Simulation summary

Formula & Symmetry & Method & Result & expt. \\
\hline
Sc2Co & I4/mcm, tetragonal & LAK & length of lattice vector a 6.502 Å; lattice parameter c 5.706 Å & a = 6.375, c = 5.616 Å (CuAl2 type) \\
hübnerite (MnWO4) & - & GGA-PBE & calculated Eg^dir 1.43 eV & - \\
pyrope (Mg3Al2Si3O12) & - & vdW-DF3-opt2 & heat of formation -3.05 eV per atom & formation enthalpy = -6286.5 kJ/mol (pyrope, 298 K) \\
B2 TiFe & - & r²SCAN & cell volume per atom 12.7 Å3/atom & volume = 13.18 Å³/atom (diffraction) \\
Heusler Rh2CuSn & - & BLYP & cell volume per atom 15.9 Å3/atom & volume = 14.51 Å³/atom (diffraction) \\
BaMn2As2 & I4/mmm, tetragonal & rev-vdW-DF2 & length of lattice vector a 4.057 Å; lattice parameter c 13.199 Å & a = 4.169, c = 13.473 Å (tetragonal ThCr2Si2-type, single crystal, 293 K, single-crystal x-ray diffraction) \\
double hexagonal close-packed La & - & revPBE & net magnetization 0.00 Bohr magnetons per atom & - \\
SnGeS3 & P21/c & GGA-PBEsol & cell volume per atom 23.9 Å3/atom & volume = 24.47 Å³/atom (diffraction) \\
B2 IrAl & Pm-3m & AM05 & length of lattice vector a 2.985 Å & a = 2.977 Å (B2) \\
delafossite AgInO2 & R-3m, rhombohedral & BEEF-vdW & calculated band gap 0.31 eV & band gap = 2.0 eV \\
KTP-type TlTiO(PO4) & - & GGA-PBE & heat of formation -2.35 eV per atom & - \\
Ru2VGe & Fm-3m, cubic & GGA-PBE & length of lattice vector a 6.027 Å & - \\